Stillinger-Weber (force field) gives Cd4TeSSe2 (P3m1) (1 + 1 superlattice) a B0 of 51 GPa.

Experiment gives WSe2 (1H monolayer, P63/mmc) a hole mass of 0.4 m_e (monolayer, doped, scanning SET compressibility). PBE+D3(BJ) predicts that 2H-tungsten diselenide (P6_3/mmc, hexagonal) has an orientationally averaged effective hole mass (harmonic average) of 0.830 mₑ.

LDA (VWN) gives a two-dimensional crystal of cobalt bromide (two monolayers stacked with a 180° twist, bromine above deeper-lying bromine) a largest local spin magnetic moment μ_spin of 2.405 Bohr magnetons.

PBEsol gives BiO6Sr2Ta (Amm2, orthorhombic) a heat of formation of -2.4 eV atom⁻¹.

PBEsol predicts that In2AlGaAs4 (Pm) (1 + 1 superlattice) has a ρ_calc of 5.137 g/cc, a mean NN distance of 2.496 angstrom, a length of lattice vector a of 6.815 angstrom, a lattice parameter b of 4.137 angstrom, a lattice parameter c of 7.177 angstrom and a β angle of the conventional unit cell of 90.02 degrees.

AM05 predicts that ordered SrSe0.5S0.5 (P4/mmm, tetragonal) (1/1 superlattice) has a volume per atom of 29 A^3/atom.

PBEsol predicts that CHfNZr (Pm, monoclinic) (2/2 superlattice) (remark: doubtful: the k-mesh, or the interpolation on it, may be too coarse) has a DOS near EF (about ±0.4 eV) of 0.266 states/eV per atom.

PBE predicts that AgAuBa2Bi2 (P-6m2, hexagonal) (1/1 superlattice) has a B0 of 37 GPa.

Measurements on WN (phase not stated) find a formation enthalpy of -24 kJ/mol, or -0.124 eV/atom. PBE gives tungsten mononitride (P6_3/mmc, hexagonal) a heat of formation of -0.2 eV atom⁻¹.

PET-OMAD-S (machine-learned potential) predicts that ordered Sc0.5Al0.5BN2 (P3m1, trigonal) (2/2 superlattice) has a heat of formation of -0.9 eV atom⁻¹.

PBE+D3(BJ) predicts that a two-dimensional crystal of Bi2SeTe2 (bilayer, 180° twist, Te on top of Bi) has a length of lattice vector a of 4.270 angstrom, a mean NN distance of 3.051 angstrom, a geometric thickness (center to center of the outermost atoms) of 17.38 angstrom and a vertical separation of the two layer centers of 10.11 angstrom.

PBE+D3(BJ) predicts that MoSTe (R3m, rhombohedral) has a ρ_calc of 6.942 g/cc, a mean NN distance of 2.516 angstrom, a length of lattice vector a of 3.328 angstrom, a lattice parameter c of 19.13 angstrom and a mean separation ⟨d⟩ between tellurium and its 3 closest neighbors of 2.712 angstrom.